DFT results

Compound	Space group	Case	lab value	Theory	Result
Ag₇Cu	Cmmm	-	-	EAM (force field)	mean atomic volume 16.5 Å³ per atom
monoclinic Ba₂BiTaO₆	-	bismuth-site vanadium, 1 in 4	Ba2BiTaO6 (R-3): band gap 3.2 eV (film, 40 nm, optical absorption)	B3LYP	theoretical maximum bandgap in the neighbourhood of the Fermi energy 3.017 eV; theoretical highest occupied to lowest unoccupied eigenvalue gap 3.017 eV; net spin magnetization integrated over the cell 2 Bohr magnetons; largest on-site spin moment 1.641 Bohr magnetons
ordered PdSe₀.₈₇₅S₀.₁₂₅	P1	-	-	PBEsol	DOS within ~0.4 eV of E_F 0.375 states/eV per atom; mixing enthalpy with respect to P42/m PdSe and P42/m PdS 3.520 meV/atom
ScZr₂In₃	Cmmm	(100) facet, 13.2 Å film	-	PET-OMat-S (machine-learned potential)	γ_surf 1.08 J m-2
TiCrAlC	P6̄m2	(112̄0) facet, 4.4 Å film	-	r2SCAN+rVV10	DOS within ~0.2 eV of E_F 0.495 states/eV per atom
YbNi₂B₂C	I4/mmm	(100) facet, 5.2 Å film	-	HSE06	DOS within ~0.2 eV of E_F 0.218 states/eV per atom
TaSn₄S₇Se₃	P3m1	neutral point defect Sn_Se (site 2 of 3), 45-atom cell, from the pure elements	-	r2SCAN+D3(BJ)	ΔE_f 1.46 eV
TaRh₂Ni	I4/mmm	(100) facet, 5.8 Å film	-	PBEsol	work function φ 4.64 eV